{"formula": "BiBr3", "sg": "R-3", "xc": "r2SCAN+rVV10", "average volume per atom [Å³/atom]": 35, "observed": "BiBr3 (C2/m): volume 36.37 Å³/atom (diffraction)"}
{"formula": "SrY3Pd4", "sg": "Im-3m", "xc": "PBEsol", "average volume per atom [Å³/atom]": 21}
{"formula": "Ca5Hg3", "sg": "I4/mcm", "xc": "r2SCAN", "average volume per atom [Å³/atom]": 31, "observed": "volume 30.81 Å³/atom (diffraction)"}
{"formula": "BeSnF4", "sg": "C222_1", "xc": "r2SCAN", "average volume per atom [Å³/atom]": 15}
{"formula": "ramsdellite titanium dioxide", "sg": "Pnma", "xc": "r2SCAN", "average volume per atom [Å³/atom]": 11, "observed": "volume 11.43 Å³/atom (diffraction)"}
{"formula": "KCa9", "sg": "R-3m", "xc": "r2SCAN", "average volume per atom [Å³/atom]": 45}
{"formula": "As8O11", "sg": "P1", "xc": "r2SCAN", "average volume per atom [Å³/atom]": 17}
{"formula": "NaLuTi2O6", "sg": "Pmn2_1", "xc": "r2SCAN", "average volume per atom [Å³/atom]": 11}
{"formula": "Rb2BiS2F", "sg": "P-3m1", "xc": "r2SCAN+rVV10", "average volume per atom [Å³/atom]": 26}
{"formula": "SrCu2P4", "sg": "I4/mmm", "xc": "PBE", "average volume per atom [Å³/atom]": 19}
{"formula": "bismuth chloride", "sg": "Cmcm", "xc": "r2SCAN+D4", "average volume per atom [Å³/atom]": 25, "observed": "BiCl3 (Pna21): volume 27.58 Å³/atom (diffraction)"}
{"formula": "LiHg2InTe4", "sg": "I-42m", "xc": "r2SCAN+rVV10", "average volume per atom [Å³/atom]": 34}
{"formula": "TlLaP2Se6", "sg": "P21/c", "xc": "r2SCAN+rVV10", "average volume per atom [Å³/atom]": 27}
{"formula": "RbTaO3", "sg": "R3m", "xc": "r2SCAN", "average volume per atom [Å³/atom]": 13, "observed": "RbTaO3 (C2/m): volume 16.53 Å³/atom (diffraction)"}
{"formula": "LuPaPt4", "sg": "I4mm", "xc": "r2SCAN", "average volume per atom [Å³/atom]": 19}
{"formula": "Li8BaCd", "sg": "C2/m", "xc": "r2SCAN+rVV10", "average volume per atom [Å³/atom]": 25}
{"formula": "Zr2Si2AsTe", "sg": "P4mm", "xc": "r2SCAN+rVV10", "average volume per atom [Å³/atom]": 19}
{"formula": "KSrF3", "sg": "R3c", "xc": "r2SCAN", "average volume per atom [Å³/atom]": 19}
{"formula": "K2SnSi2O7", "sg": "R-3", "xc": "r2SCAN+rVV10", "average volume per atom [Å³/atom]": 13}
{"formula": "LaAg(IO3)4", "sg": "Cc", "xc": "r2SCAN+D4", "average volume per atom [Å³/atom]": 16}
{"formula": "NaBa2Tl9", "sg": "P4/mmm", "xc": "PBEsol", "average volume per atom [Å³/atom]": 30}
{"formula": "RbTlZrCl6", "sg": "F-43m", "xc": "r2SCAN", "average volume per atom [Å³/atom]": 29}
{"formula": "Pb2DyTaO6", "sg": "Imm2", "xc": "r2SCAN", "average volume per atom [Å³/atom]": 16}
{"formula": "ordered GeI0.5Cl3.5", "sg": "Cm", "xc": "rev-vdW-DF2", "average volume per atom [Å³/atom]": 32}
{"formula": "Ti2ReIr", "sg": "Fm-3m", "xc": "r2SCAN", "average volume per atom [Å³/atom]": 15}
{"formula": "CsCdSbSe3", "sg": "Cc", "xc": "r2SCAN+rVV10", "average volume per atom [Å³/atom]": 32}
{"formula": "Mg2B3C", "sg": "P-6m2", "xc": "r2SCAN", "average volume per atom [Å³/atom]": 9}
{"formula": "Ni2SbTe2", "sg": "R3m", "xc": "r2SCAN+rVV10", "average volume per atom [Å³/atom]": 22, "observed": "Ni2SbTe2 (P63/mmc): volume 20.63 Å³/atom (diffraction)"}
{"formula": "Cd7In2Te10", "sg": "C2", "xc": "r2SCAN+rVV10", "average volume per atom [Å³/atom]": 35}
{"formula": "AsH3", "sg": "R3m", "xc": "r2SCAN", "average volume per atom [Å³/atom]": 19}
{"formula": "NaLi2VO4", "sg": "Pmn21", "xc": "r2SCAN+rVV10", "average volume per atom [Å³/atom]": 11}
{"formula": "NaLiAgSn", "sg": "F-43m", "xc": "r2SCAN", "average volume per atom [Å³/atom]": 20}